| formula | space group | system | measured | functional | remark | calculated bandgap energy [eV] |
|---|---|---|---|---|---|---|
| TiNb5C6 | C2/m | - | - | r2SCAN meta-GGA | - | 0.00 |
| LaCuOTe (lanthanum copper oxytelluride) | P4/nmm, #129 | - | band gap 2.31 eV (P4/nmm, 298 K, bulk) | HSE06 hybrid DFT | - | 2.17 |
| Cr3Si-type Nb3Si | - | - | band gap 0 eV (A15, a metal, no gap) | DFT-LDA | - | 0.00 |
| AgInSnSe4 | I-4, #82 | - | AgInSnSe4 (tetragonal): band gap 0.94 eV | HSE06 hybrid DFT | - | 1.62 |
| Tl2ZnSnSe4 | I-42m, #121 | - | - | HSE06 hybrid DFT | - | 1.12 |
| Ba2VN3 | Cmce | - | - | HSE06 hybrid DFT | - | 2.40 |
| Y3RuO7 | C222_1, #20 | - | - | HSE06 hybrid DFT | - | 2.33 |
| CaMg8Ga4 | I4/mmm | - | - | r2SCAN+rVV10 | - | 0.00 |
| Li2MoO4 (lithium molybdate) | Fddd, #70 | no spin | - | HSE06 hybrid DFT | - | 6.19 |
| Ba2Ge5Si3O18 | P-6, #174 | - | - | DD-r2SCANH with spin-orbit coupling | - | 7.32 |
| Tl2ZrSeS2 | P2_1/m, #11 | - | - | HSE06+D3 | - | 1.06 |
| CsAsSe3 | P2_1, #4 | - | - | HSE06 hybrid DFT | - | 2.08 |
| Cu2ZnSiTeSe3 | P1, #1 | - | - | HSE06 hybrid DFT | - | 1.79 |
| K2Mg3SiP4 | C222 | - | - | HSE06 hybrid DFT | - | 2.00 |
| LiIrAl2 | Fm-3m | - | - | r2SCAN meta-GGA | - | 0.00 |
| LiNdTi2O6 | Pmc2_1, #26 | - | - | DD-r2SCANH | 4f levels left out | 5.28 |
| Ti8SiO3(CO3)15 | P1 | - | - | r2SCANh | - | 3.38 |
| Ce3Au2Sb3 | P6_3/mmc, #194 | - | - | r2SCAN meta-GGA | - | 0.00 |
| Lu12BiSb3O28 | C2/m, #12 | start: r²SCAN | - | GW (G0W0 from r2SCAN) | - | 4.21 |
| Ca16Ge16PN31 | C2, #5 | - | - | r2SCANh | - | 3.93 |
| Ba8W7MoN24 | P1, #1 | - | - | HSE06 hybrid DFT | - | 2.23 |
| Ga5As3Te3 | Pmm2, #25 | start: HSE06 | - | GW (G0W0 from HSE06) | - | 0.66 |
| layered perovskite Li2SrTa2O7 | Cmcm, #63 | - | optical gap 3.9 eV (roughly, at an unstated temperature, by diffuse reflectance, on a powder) | HSE06 hybrid DFT | - | 3.85 |
| B2C18O4F12 | P2_1/c, #14 | - | - | HSE06 hybrid DFT | - | 1.93 |